Simulation summary

With r2SCAN+D3(BJ), we obtain for the point defect C_Se in tetradymite-type Bi2Se2Te (1-in-14 replacement) an a of 4.206 Å, a cell length c of 29.63 Å, an average of the 3 shortest interatomic distances from the doping site of 2.334 Å and a relative change in volume per atom of -2.001 %.
Calculations on the point defect Br_S in uranium(IV) oxysulfide (P4/nmm, No. 129) (1-in-8 replacement) with PBEsol yield an a of 3.762 Å, a cell length c of 6.694 Å, an average of the 13 shortest interatomic distances from the doping site of 3.072 Å and a relative change in volume per atom of 2.265 %.
With r2SCAN, we obtain for the francium molybdenum chloride Fr2MoCl6 (Fm-3m, No. 225) an a of 10.53 Å.
In the lab, PH4I (P4/nmm) shows a = 6.34, c = 4.62 Å. With r2SCAN+D3(BJ), we obtain for PH4I (P4/nmm, No. 129) an a of 6.257 Å and a cell length c of 4.626 Å.